formula & symmetry & case & theory & computed band gap E$_g$ [eV] & measured \\
\hline
IrRhZnSn & F$\bar{4}$3m, cubic & (110) facet, slab thickness = 4.4 Å & PBEsol+DMFT & 0.00 & - \\
ZnP$_2$ & Pna2$_1$, orthorhombic & (100) facet, slab thickness = 9.2 Å & WC & 1.35 & bulk ZnP2 (P41212): band gap 2.22 eV (4.2 K, indirect absorption edge) \\
ZnInF$_6$ & R$\bar{3}$, rhombohedral & (11$\bar{2}$0) facet, slab thickness = 13.2 Å & HSE06 & 0.00 & - \\
HfSbTe & Immm, orthorhombic & - & HSEsol & 0.00 & - \\
Pd$_3$NiS$_4$ & P4$_2$/m, tetragonal & - & HSE06 & 1.05 & - \\
ScZr4Ru5 & P4/mmm & (110) surface, 4.6 Å film & HSE06 & 0.00 & - \\
Mg$_2$NiBr$_6$ & C2/m, monoclinic & two-dimensional structure, 1-layer & HSE03 & 3.42 & - \\
CaPS$_3$ & R$\bar{3}$, rhombohedral & two-dimensional structure, 3 monolayers & r²SCAN+D4 & 3.14 & - \\